First-principles data

Formula  Space group  System  lab value  Functional  Remark  Result
Re3H  R-3c, no. 167  -  -  Meep, on r2SCAN  -  WGP ER (λ = 248 nm) 35.7 dB; wire-grid polarizer transmittance at 248 nm 54 %
PbMo3Te3  Imma, no. 74  (101) face  -  r2SCAN+rVV10  -  γ_surf 0.33 J/m2
Sc2Hf5N8  Immm  -  -  DFT (r2SCAN)  -  crystallographic density Dx 10.08 g/cc; energy relative to competing phases 58 meV per atom; cohesive energy per atom 7.15 eV/atom; density of states at the Fermi level 0.13 per eV per atom
rutile CrO2  -  -  volume = 9.50 Å³/atom (diffraction)  DFT (r2SCAN)  -  atomic volume 9.4 Å3/atom
Ta5Se8  Pmma, no. 51  -  -  r2SCAN+rVV10  -  bulk elastic modulus 91 GPa
Sc3ReC4  Immm  -  -  DFT (r2SCAN)  -  minimum over directions of the r2SCAN phonon-limited resistivity ρ at 300 K 17.10 μΩ·cm; resistivity anisotropy ρ_max/ρ_min (r2SCAN) 4.79; phonon-limited resistivity at 77 K from the Ziman formula (r2SCAN) 1.86 μΩ·cm; phonon-limited (1/ρ)(dρ/dT) at T = 300 K from r2SCAN 0.514 % per K; Drude relaxation time at 300 K (r2SCAN) 23.8 fs; unscreened plasma frequency ωp from the r²SCAN functional 2.47 eV
Rb7Na3Er4(IO3)F21  R3, no. 146  -  -  r2SCAN+rVV10  -  modulus of rigidity (G) 23 GPa; Young's modulus 59 GPa
ZnNb4Se8  F-43m, no. 216  start: r²SCAN, carriers: electrons  -  G₀W₀@r2SCAN, with spin-orbit coupling where it matters, averaged at 300 K, over all directions  -  ⟨me*⟩ (G₀W₀) 1.85 m_0
Sr2Mn2BiSbH2  P4mm, no. 99  (102) face  -  DFT (r2SCAN)  -  γ_surf 0.54 J/m2
RhTa9O24  P1, no. 1  -  -  DFT (r2SCAN)  -  electronic part of the relative permittivity at the r²SCAN level 5.59
Ta5Sn2Ge  I4/mcm, no. 140  -  -  DFT (r2SCAN)  -  atomic volume 18.1 Å3/atom
AlCrZr12N16  P4/mmm  -  -  DFT (r2SCAN)  -  atomic volume 12.2 Å3/atom
Bi2Sb2Te  R-3m  (10-14) surface  -  r2SCAN+rVV10  -  work function Φ 4.47 eV
NaCu3O4  Pm-3n  -  -  DFT (r2SCAN)  -  modulus of rigidity (G) 55 GPa; Young's modulus 150 GPa
HfTa4Fe6Sb5  I-4  -  -  DFT (r2SCAN)  -  net magnetic moment μ 0.06 μB/atom
LiAlSi2C3  Cmc21, no. 36  -  -  DFT (r2SCAN)  -  atomic volume 10.0 Å3/atom
AgPb2Zn2GaW2O12  Pm, no. 6  -  -  r2SCAN+U  -  E_f -1.71 eV/atom
BiSnSe2  P4/mmm, no. 123  -  -  r2SCAN+rVV10  -  net magnetic moment μ 0.00 μB/atom
Hf5O2S8  C2/m  -  -  r2SCAN+rVV10  -  crystallographic density Dx 6.39 g/cc; cohesive energy per atom 6.43 eV/atom
Er3Co2Ge4  C2/m, no. 12  -  -  r2SCAN+DMFT at 600 K with a fixed double counting  4f levels left out  daylight transmittance of a 10 nm film of the metal from dynamical mean-field theory 30 %; paramagnetic gap from the DMFT optics calculation 0.0 eV; DMFT optical spectral weight below 0.5 eV relative to band theory 98 %; α(5000 nm) from DMFT 23.5 per μm; reflectivity at 5000 nm (DMFT) 82 %; solar-weighted absorptance of a smooth, flat surface from dynamical mean-field theory 49 %
In4GaN5  Pna21, no. 33  (100) face  -  r2SCAN+rVV10  -  VBM depth below vacuum 5.34 eV
HgPt2Te3  P-3m1, no. 164  -  -  r2SCAN+rVV10  -  E_f -0.40 eV/atom
MgS  F-43m, no. 216  -  -  r2SCAN+rVV10, from the elastic constants  -  polycrystalline P-wave velocity VP 6.53 km/s; S-wave velocity VS of the polycrystalline aggregate 3.15 km/s; elastic Debye temperature 367 K
HfGe2N4  P-3m1, no. 164  (0001) face  -  DFT (r2SCAN)  -  γ_surf 0.08 J/m2